Task: estimate the EAM (force field) result for NiPd2Co2Fe5 (space group Amm2) (-2% uniaxial strain along [100]) (remark: doubtful: it relaxed to a cell whose proportions differ from the given one's by over 8%).
Answer: V/N 12.1 Å³ per atom

Q: What does PET-OMat-S (machine-learned potential) give for Mg2Pb3Se5 (space group I4/mmm) (+0.8% uniaxial strain along [100])?
A: The V/N is 27.0 Å³ per atom.

Task: estimate the GGA-PBE result for SrMn2Si2 (space group P4mm).
Answer: V/N 22.9 Å³ per atom

Task: estimate the CHGNet 0.3.0 (machine-learned potential) result for CaTi2GeO6 (space group Fm-3m) (at 3 GPa).
Answer: V/N 11.4 Å³ per atom

Q: What does SevenNet-0 (machine-learned potential) give for GeHfO4 (space group P6_3mc) (P3m1 order with 100% unlike pairs)?
A: The V/N is 25.6 Å³ per atom.
Measurements on GeHfO4 (I41/a) find a volume of 10.34 Å³/atom (diffraction).

Task: estimate the GGA-PBE result for hcp Cu (space group P6_3/mmc) (at 3 GPa).
Answer: V/N 11.6 Å³ per atom
When Cu (Fm-3m) at ambient pressure is measured, the volume is 11.81 Å³/atom (diffraction).

Task: estimate the CHGNet 0.3.0 (machine-learned potential) result for L12 Co3Ta (space group Pm-3m) (+1.5% biaxial strain in the (110) plane).
Answer: V/N 12.2 Å³ per atom
Experimentally, unstrained Co3Ta (Pm-3m) has a volume of 12.36 Å³/atom (diffraction).

Q: What does PBEsol+D3(BJ) give for Zn3HgSe4 (space group P3m1)?
A: The V/N is 23.1 Å³ per atom.

Q: What does GGA-PBE give for NiCo3Si4 (space group R3) (+1.5% biaxial strain in the (0001) plane)?
A: The V/N is 11.2 Å³ per atom.

Q: What does DFT-LDA give for cubic Laves phase V2Zr (+1.2% biaxial strain in the (001) plane)?
A: The V/N is 15.6 Å³ per atom.
As measured, unstrained V2Zr (Fd-3m) has a volume of 17.01 Å³/atom (diffraction).

Task: estimate the GGA-PBE result for Sn3Sb2 (space group Pn-3m).
Answer: V/N 37.6 Å³ per atom

Q: What does CHGNet 0.3.0 (machine-learned potential) give for Bi2InAgO7 (space group I-4m2) (at 2.5 GPa)?
A: The V/N is 15.4 Å³ per atom.

Task: estimate the r²SCAN result for Cd3Hg2S3Se2 (space group R3m) (-1% biaxial strain in the (0001) plane).
Answer: V/N 26.7 Å³ per atom

Q: What does GGA-PBEsol give for SnSi4C5 (space group P3m1)?
A: The V/N is 11.4 Å³ per atom.

Q: What does MACE-MPA-0+D3(BJ) (machine-learned potential) give for trigonal Te (space group P3121) (+1.2% uniaxial strain along [1-100]) (remark: doubtful: it relaxed to a cell whose proportions differ from the given one's by over 8%)?
A: The V/N is 30.9 Å³ per atom.
When unstrained Te (P3221) is measured, the volume is 33.77 Å³/atom (diffraction).

Task: estimate the GGA-PBE result for InNi3Co2Er (space group Pnma).
Answer: V/N 14.2 Å³ per atom

Q: What does r2SCAN+D3(BJ) give for PtSeTe (space group P3m1) (P3m1 order with 75% unlike pairs)?
A: The V/N is 22.4 Å³ per atom.

Q: What does PET-OMAD-S (machine-learned potential) give for wurtzite ZnSe (space group P6_3mc) (-0.5% uniaxial strain along [0001])?
A: The V/N is 22.3 Å³ per atom.
Experiment gives unstrained ZnSe (P63mc) a volume of 22.39 Å³/atom (diffraction).

Task: estimate the r²SCAN result for Nb2Ta2CN3 (space group P4/mmm) (at 4 GPa).
Answer: V/N 10.7 Å³ per atom

Q: What does rev-vdW-DF2 give for WO2Br2 (space group Pmma) (-1% uniaxial strain along [100])?
A: The V/N is 24.9 Å³ per atom.

Q: What does r²SCAN give for CdPbTe2 (space group R-3m) (-1.2% uniaxial strain along [0001])?
A: The V/N is 31.2 Å³ per atom.

Q: What does GGA-PBEsol give for CoVSi (space group F-43m) (+3% uniaxial strain along [001])?
A: The V/N is 13.1 Å³ per atom.
Measurements on unstrained CoVSi (Pnma) find a volume of 12.23 Å³/atom (293 K, diffraction).

Q: What does GGA-PBEsol give for hexagonal close-packed Mo?
A: The V/N is 15.6 Å³ per atom.
Experiment gives Mo (Im-3m) a volume of 15.58 Å³/atom (diffraction).

Task: estimate the DFT-LDA result for VO (space group I-4m2).
Answer: V/N 9.9 Å³ per atom
When VO (Fm-3m) is measured, the volume is 8.74 Å³/atom (diffraction).